Cs2PtCl6 (space group Fm-3m) | HSE06@PBE | computed bandgap 3.4 eV; vs measured: optical gap 2.16 eV (powder)
HfPtSi (space group F-43m) | MS2 | computed bandgap 1.3 eV
GeBi4Te7 (space group P-3m1) | HSE06@PBE | computed bandgap 0.6 eV; vs measured: band gap 0.21 eV (powder, temperature dependence of resistivity in the intrinsic region)
InRbS2 (space group I4/mcm) | LDA (VWN) | computed bandgap 2.0 eV
MgGaAlO4 (space group R3m), biaxially strained by -1.2% in the (11-20) plane | PBEsol | computed bandgap 3.0 eV
MnCuSb (space group I-4m2), biaxially strained by +2% in the (100) plane | r2SCAN | computed bandgap 0.0 eV; vs measured: unstrained MnCuSb (F-43m): band gap 0 eV (a metal, no gap)
rock-salt lead sulphide | r2SCAN | computed bandgap 0.7 eV; vs measured: band gap 0.41 eV (cubic, 298 K)
silicon carbide (space group R-3m) | PBEsol | computed bandgap 0.3 eV; vs measured: SiC (4H, P63mc): band gap 3.23 eV (300 K)
Bi4AsO4Br (space group C2/m) | HSE06@PBE | computed bandgap 0.6 eV
GeSi3C3Sn (space group Pm), -0.75% uniaxial strain along [001] | PW91 | computed bandgap 0.0 eV
YGaN2 (space group P3m1) | PBE | computed bandgap 0.8 eV
Ni3Fe (space group C2/m), +1% biaxial strain in the (001) plane | PBE | computed bandgap 0.0 eV
B6N5As (space group R32) | rev-vdW-DF2 | computed bandgap 1.6 eV
GaSr3N3 (space group P63/m) | PBE | computed bandgap 0.7 eV
Ti2SrCaO6 (space group P4mm) | PBE+U (remark: doubtful) | computed bandgap 2.2 eV
SnGeSeTe (space group Pmc21), +1% biaxial strain in the (100) plane | HSE03 | computed bandgap 0.6 eV
TaW2HfO8 (space group P2/m) | PW91 | computed bandgap 0.0 eV
rubidium tetrachloropalladate (space group P4/mmm) | r2SCAN | computed bandgap 1.9 eV
InAlN2 (space group P3m1), +1.5% biaxial strain in the (0001) plane, other dimensions held | GW (G0W0 from PBE) | computed bandgap 2.0 eV; vs measured: Al0.5In0.5N (alloy, wurtzite, P63mc): optical gap 2.56 eV (film, sputtered on sapphire, degenerate n-type 10^20-10^21 cm-3, Burstein-Moss shifted)
KTiSn2O6 (space group Amm2) | revTPSS | computed bandgap 0.0 eV
GaInCu2O4 (space group C2/m), +2% uniaxial strain parallel to [001] | LDA | computed bandgap 0.5 eV
scandium tantalate (space group P-4m2) | HSE06 | computed bandgap 4.1 eV
AlCuPt2 (space group P4/mmm) | r2SCAN+rVV10 | computed bandgap 0.0 eV
SnZrHfS6 (space group P3m1) | rev-vdW-DF2 | computed bandgap 0.8 eV
double perovskite Ba2MgWO6 (space group Fm-3m), -4.5% uniaxial strain along [001] | PBE0@PBE | computed bandgap 5.1 eV
W2NbTaO8 (space group Pm), +3% uniaxial strain parallel to [001] | revPBE | computed bandgap 0.0 eV
GaInN2 (space group P3m1) | GW (G0W0 from PBE) | computed bandgap 1.0 eV; vs measured: In0.5Ga0.5N (alloy, wurtzite, P63mc): band gap 1.75 eV (film, 295 K, optical absorption)
Sn4SSe2Te (space group Pmm2), +2% (001) biaxial strain, out-of-plane dimension fixed | LDA | computed bandgap 0.0 eV
InPS4 (space group I-4) | GW (G0W0 from PBE) | computed bandgap 3.5 eV; vs measured: band gap 3.44 eV
Mo3ZrSi2Ge2 (space group Pmm2), under 12 GPa | PBE | computed bandgap 0.0 eV
Ga4PAs2Sb (space group I-42m) | PBEsol | computed bandgap 0.5 eV
Au6CoSi (space group P4/mmm), lattice parameters set to CoPd6Si values | LDA | computed bandgap 0.0 eV